According to hybrid DFT (HSE06), Zn2Be2STe3 (space group Pm) has a theoretical lowest direct band-gap energy E_dir of 2.043 eV.
According to vdW-DF3-opt1, SnInCu (space group R-3m) (remark: doubtful: it includes the strain energy of another functional's geometry) has a formation energy of 0.0 eV per atom.
According to r2SCAN+rVV10, WC-type MoP has a DOS within ~0.4 eV of E_F of 0.385 states/eV per atom.
At the hybrid DFT (HSE06) level, InMnAgS3 (space group P1) ((001) biaxial strain, ε = +2%) shows a maximum local spin moment of 4.458 Bohr magnetons, an energy relative to the unstrained structure of 5.028 meV per atom and an average in-plane normal stress (+ tensile, − compressive) of 1.673 GPa.
At the DFT (r2SCAN) level, Ga2InSb3 (space group P6_3mc) shows a volume of 31 Å³ per atom.
At the DFT (PBEsol) level, TiNbCN (space group P2/m) shows a Debye temperature (elastic) of 824.2 K.
At the PBEsol+D3(BJ) level, Ga2Al2As3Sb (space group Cmm2) shows a theoretical band gap E_g of 0.4 eV.
According to DFT (r2SCAN), ScAsS3Se (space group P1) has a conduction-band effective mass of 0.96 m_0.
At the optB86b-vdW level, Cu3Ru (space group Pmmm) shows a volume of 12 Å³ per atom.
At the DFT (r2SCAN) level, Al2Ru (space group Fddd) ((100) biaxial strain, ε = -1%) shows a cell parameter a of 4.730 Å, a unit-cell parameter b of 7.900 Å, a cell length c of 8.695 Å, a ρ_calc of 6.338 g cm⁻³, a mean nearest-neighbour (NN) spacing of 2.551 Å and a minimum distance from Al to its nearest neighbors of 2.551 Å. Experiment gives Al2Ru (Fddd) a = 4.716, b = 8.011, c = 8.788 Å (powder, X-ray Rietveld refinement, on the paper's own axes). Experiment gives unstrained Al2Ru (Fddd) a density of 6.206 g/cm³ (X-ray).
At the HSE06+BSE level, CaCsCO3F (space group P-6m2) shows an electron–hole binding energy of the lowest direct excitonic state of 1.831 eV and a BSE refractive index at 589 nm of 1.702.
According to HSE06+D3(BJ), HSbS2 (space group C2/m) ((010) plane strained biaxially by +2.4%, remaining dimensions unchanged) has a theoretical band gap E_g of 1.9 eV.